DFT results

Formula; Symmetry; Method; Formation energy [eV/atom]; experiment
tetragonal Ir2VTa; P4/mmm; r²SCAN; -0.64; -
tetragonal AgK2AsO4; I-4; r²SCAN; -1.49; -
monoclinic SnCa2SrBr8; P2/m; r²SCAN+rVV10; -1.93; -
monoclinic BiAg2Pd2; C2/m; r²SCAN; -0.10; -
Cu3MnSe4; I-42m; r²SCAN; -0.35; -
orthorhombic Ni3Sc2Si4; Cmce; r²SCAN; -0.77; -
orthorhombic nickel diarsenide; Pbca; r²SCAN; -0.28; -
hexagonal calcium manganite; P6322; r²SCAN+U; -2.53; CaMnO3 (Pnma): formation enthalpy -1238 kJ/mol (powder)
hexagonal Co6Ge2P; P-62m; r²SCAN; -0.12; -
KYbP2O7; P21/c; r²SCAN; -2.80; -
Zr4AlAs; P4/mcc; r²SCAN; -0.71; -
KNpN2; C2/m; r²SCAN; -1.13; -